Simulation summary

1. TaW2Mo2C5 (P3m1), neutral H interstitial, 40-atom cell: r²SCAN density of states within about 0.4 eV of the Fermi energy 0.254 states/eV per atom
2. TiZr2N3 (P-3m1), Ta(Zr) defect, 1/8 substitution: r2SCAN+D3(BJ)+SOC density of states within about 0.4 eV of the Fermi energy 0.340 states/eV per atom
3. VZrS4, two-dimensional crystal: r²SCAN density of states within about 0.4 eV of the Fermi energy 0.373 states/eV per atom, spin polarization near the Fermi level 91.42 %, largest on-site spin moment 1.123 μB
4. SnHg3S4 (Cmmm): PBE density of states within about 0.4 eV of the Fermi energy 0.234 states/eV per atom, largest normal-mode wavenumber at the simulation cell's Brillouin-zone center 220.7 cm^-1
5. Co2CaAs2 (I4/mmm): PBE density of states within about 0.4 eV of the Fermi energy 0.636 states/eV per atom, spin polarization near the Fermi level 8.18 %, largest on-site spin moment 0.662 μB [experimental value: ordered moment = 0.37 μB (for Co, 10 K, saturation magnetisation)]
6. ZrHfCN (R3m), P(C) defect, 1/7 substitution: PBE density of states within about 0.4 eV of the Fermi energy 0.252 states/eV per atom
7. RuTiO4 (P-421m), neutral V(Ru) defect, 24 atoms/cell: PBE density of states within about 0.4 eV of the Fermi energy 0.523 states/eV per atom
8. Ru3YB2 (P6/mmm): PBE density of states within about 0.4 eV of the Fermi energy 0.640 states/eV per atom
9. WTaN2 (Pmm2), Sb(Ta) defect, 1/8 substitution: PBEsol density of states within about 0.4 eV of the Fermi energy 0.331 states/eV per atom
10. PdPt7GeSi7 (Pm), neutral V(Pt) defect (site 1 of 7), 32 atoms/cell: PBEsol density of states within about 0.4 eV of the Fermi energy 0.261 states/eV per atom
11. BiCdCaF (P4/nmm): r²SCAN density of states within about 0.4 eV of the Fermi energy 0.023 states/eV per atom
12. GeSb2Se4 (R-3m), neutral Ge(Se) defect (next to 3 Ge and 3 Se), 28 atoms/cell: r2SCAN+rVV10 density of states within about 0.4 eV of the Fermi energy 0.342 states/eV per atom
13. Pd2LaSb2 (P4/nmm), neutral V(Sb) defect (4-fold site), 30 atoms/cell: PBEsol density of states within about 0.4 eV of the Fermi energy 0.455 states/eV per atom
14. Ti3Zr3N4 (Cm): LAK density of states within about 0.4 eV of the Fermi energy 0.522 states/eV per atom
15. TaSiC2 (P3m1), Al(Si) defect (site 3 of 3), 1/9 substitution: PBE density of states within about 0.4 eV of the Fermi energy 0.270 states/eV per atom
16. VMoS4 (P-6m2), P(S) defect (next to 3 Mo), 1/16 substitution: r2SCAN+D3(BJ) density of states within about 0.4 eV of the Fermi energy 0.291 states/eV per atom, spin polarization near the Fermi level -27.94 %, net spin magnetization integrated over the cell 3.673 μB, largest on-site spin moment 0.856 μB